Computed values

Within DFT (r2SCAN), K2HgSe4 (I-42d) is found to have a D_calc of 3.09 g/cm^3, a decomposition energy (negative if stable) of 101 meV/atom and an E_coh per atom of 2.41 eV per atom.
Within HSEsol, Ba5Al16S29 (P1) is found to have a net spin moment of 0.00 μB per atom.
Lu7Cr5O18 (P2_1/m) was studied in r²SCAN+U, where its D_calc equals 8.89 g/cm^3 and its decomposition energy (negative if stable) equals 43 meV/atom.
Li3Co2SbO6 (Fddd) was studied in r²SCAN+U, where its maximum altermagnetic spin splitting equals 0.19 eV, its mean altermagnetic band splitting equals 0.030 eV and its altermagnetic (AM) stabilisation energy ΔE = min(E_non-AM) − min(E_AM) equals 3.8 meV per magnetic atom.
rutile SnO2 was studied in DFT (PBE), where its volume per atom equals 12.6 Å3/atom. In the lab, it shows a volume of 11.92 Å³/atom (diffraction).
Within DFT (r2SCAN), TlV(SO4)2 (C2/m) is found to have a D_calc of 4.26 g/cm^3, a decomposition energy (negative if stable) of 7 meV/atom and an E_coh per atom of 4.66 eV per atom.
Within DFT (r2SCAN), Sc2RuSi2 (C2/m) is found to have a D_calc of 4.79 g/cm^3, a decomposition energy (negative if stable) of 2 meV/atom, an E_coh per atom of 5.67 eV per atom and a N(E_F) of 0.55 per eV per atom.
Tl2Au2SnS4 (P2/c) was studied in r²SCAN+rVV10, where its enthalpy of formation equals -0.33 eV per atom.
Within r²SCAN+U, CoCr5O9 (P-3) (remark: the magnetic order is undecided) is found to have a net spin moment of 0.00 μB per atom.
Within DFT (r2SCAN), AlSi2P5 (Pmmn) is found to have a D_calc of 2.46 g/cm^3, a decomposition energy (negative if stable) of 91 meV/atom and an E_coh per atom of 3.95 eV per atom.
Within GW (G0W0 from r²SCAN), cadmoindite (CdIn2S4) (start: r²SCAN) is found to have a theoretical energy gap of 2.50 eV. In experiments on it, the band gap is 2.3 eV (thiospinel, powder, UV-vis/NIR diffuse reflectance).
Within DFT (r2SCAN), Mg2AlTaO6 (R3) is found to have a theoretical smallest direct band-gap energy E_g,dir of 5.08 eV.
SiO2 (I-43m) was studied in DFT (r2SCAN), where its net spin moment equals 0.00 μB per atom.
Within DFT (PBE), GdPdSn (Pnma) is found to have a maximum atomic magnetic moment μ_max of 6.96 Bohr magnetons, a saturation magnetization of 0.00 T, a modulus of the electron spin polarization P(E_F) of 0.0 % and an energy of the lowest non-ferromagnetic order relative to the ferromagnetic state of -4 meV per magnetic atom.
NaCa2Ta3O10 (I-4m2) was studied in r²SCANh, where its volume per atom equals 13.8 Å3/atom.
MgCo2Ni2B4 (P42mc) was studied in DFT (r2SCAN), where its volume per atom equals 9.1 Å3/atom.
Within r²SCAN+U, Mn7O6F2 (P2/m) is found to have a maximum atomic magnetic moment μ_max of 4.24 Bohr magnetons, a saturation magnetization of 0.00 T and an energy of the lowest non-ferromagnetic order relative to the ferromagnetic state of -100 meV per magnetic atom.
Within G0W0 from HSE06, KNaO (Cmcm) is found to have a minimum direct G0W0 band gap (HSE06 starting point) of 4.13 eV and an E_g^dir − E_g (HSE06+G0W0) of 0.00 eV.
Cs2ScTaTe6 (Fm-3m) was studied in DFT (r2SCAN), where its volume per atom equals 35.9 Å3/atom.
Ti5CuIn3 (P6_3/mcm) was studied in DFT (PBE), where its maximum atomic magnetic moment μ_max equals 0.39 Bohr magnetons, its saturation magnetization equals 0.09 T, its modulus of the electron spin polarization P(E_F) equals 2 % and its energy of the lowest non-ferromagnetic order relative to the ferromagnetic state equals 0.1 meV per magnetic atom.
Within r²SCAN+D4, As2I4 (P-1) is found to have a theoretical energy gap of 1.61 eV.
Ca4Ni7In6 (Im-3m) was studied in DFT (r2SCAN), where its enthalpy of formation equals -0.18 eV per atom.
Sr2HfGeO6 (I4/m) was studied in PBE0, where its enthalpy of formation equals -2.91 eV per atom.
Within DFT (r2SCAN), MnCoNi2B4 (Pmm2) is found to have a K_0 of 265 GPa.